DFT results

## B2 TiNi (space group Pm-3m)
LDA results
site-resolved spin magnetic moment of Ti: 0.00 Bohr magnetons
site-resolved spin magnetic moment of Ni: 0.00 Bohr magnetons

## perovskite KZnF3 (space group Pm-3m)
RPBE results
volume: 15 Å³/atom
expt.: volume 13.29 Å³/atom (diffraction)

## magnesium dibromide (space group P-3m1, No. 164)
optB86b-vdW results
unit-cell edge length a: 3.841 Å
length of lattice vector c: 6.261 Å
expt.: a = 3.81, c = 6.26 Å (powder X-ray diffraction)

## chromous fluoride (space group P21/c, No. 14)
B3LYP results
computed energy gap: 4.1 eV

## beta-carborundum
revPBE results
νTO(Γ): 769 cm-1
expt.: zone-centre TO phonon 796 cm⁻¹ (cubic)

## chalcopyrite silver selenogallate, single point on the r2SCAN geometry
r2SCAN0 results
computed smallest direct band-gap energy Eg,dir: 2.31 eV
expt.: band gap 1.7 eV (optical absorption edge)

## orthorhombic neodymium gallium oxide
SCAN results
formation energy from the elements: -2.9 eV/atom

## orthorhombic SrPbO3 (space group Pnma), on the r2SCAN structure
r2SCANh results
computed smallest direct band-gap energy Eg,dir: 1.44 eV
expt.: band gap 1.76 eV (optical)